Ir3GdB3Si (P63/m) by PBE+U => largest spin moment on one atom 6.870 μB
ReNbS2Se2 (R3m), (0001) in-plane biaxial strain of +3% by PBE+D3(BJ) => strain normal to the (0001) plane -0.601 %
chalcopyrite GaAgS2 (I-42d) by PET-OMat-S (machine-learned potential) => volume 22.1 Å³/atom [experiment: volume = 21.15 Å³/atom (diffraction)]
LiInSe (P4/mmm) by DFT (r2SCAN) (remark: doubtful: it includes the strain energy of another functional's geometry) => formation energy -0.60 eV/atom
layered perovskite Sr2MoO4 (I4/mmm), +3% biaxial strain in the (001) plane, other dimensions held by vdW-DF => density of states within about 0.2 eV of the Fermi level 0.494 states/eV per atom
TiZrTe4, sheet, +1.5% in-plane biaxial strain by DFT (PBEsol) => calculated band gap 0.00 eV
Zn6Hg2S7Se (P3m1), (11-20) in-plane biaxial strain of +1% by DFT (PBE) => electron effective mass 0.11 m_e
Pb7S6Se (C2/m) by DFT (PBE) (remark: doubtful) => hole mass (harmonic mean over directions) 0.146 m_e
Ti2NbMoO8 (C2/m), (010) in-plane biaxial strain of -1% by DFT (PBEsol) => volume 10.8 Å³/atom
Zr4HfS10 (R-3m) by DFT (PBEsol) => volume 18.4 Å³/atom
Pb2YNbO6 (Fm-3m) by DFT-LDA => electron effective mass 0.27 m_e
MnTm6Ge2S14 (P3) by DFT (PBE) => lattice constant a 9.620 Å, lattice constant c 5.953 Å
Cu2AgPt (R3m) by SevenNet-l3i5 (machine-learned potential) => volume 14.5 Å³/atom
Cs2PbO3 (Cmcm) by HSE06@PBE => calculated band gap 3.00 eV
SnZnCdO4 (Imma) by DFT (PBEsol) => formation energy -1.34 eV/atom
Ca2CuFe2O5 (Cmmm) by PBE+U => formation energy -2.07 eV/atom
CrMoS4 (P-6m2), (0001) in-plane biaxial strain of -1.2% by DFT-LDA => volume 15.6 Å³/atom
ZrGeO4 (I-4m2) by DFT-LDA => electron effective mass 0.60 m_e
ReLa3O8 (Cmcm), applied [010]–[100] shear of +1.12% by DFT (PBEsol) => energy relative to the unstrained cell 0.381 meV/atom, shear stress 0.834 GPa
GeSn3O8 (C2/m) by DFT (PBEsol) => electron effective mass 0.18 m_e
TaAs2 (C2/m), -0.8% biaxial strain in the (010) plane by PET-OMAD-S+D3(BJ) (machine-learned potential) => lowest optical phonon at the zone centre (negative if imaginary) 126.2 cm⁻¹
Ti4ZrN5 (R-3m) by DFT-LDA => volume 9.6 Å³/atom
GeBi2Sb2Te7 (P-3m1) by HSE06@PBE (remark: doubtful: the step to a band edge, which was taken from another method's bands, may not hold here) => calculated band gap 0.43 eV
Rb2PdTe2 (Immm), +3% biaxial strain in the (001) plane, other dimensions held by DFT-LDA (remark: without LO-TO splitting) => highest zone-center phonon 193 cm-1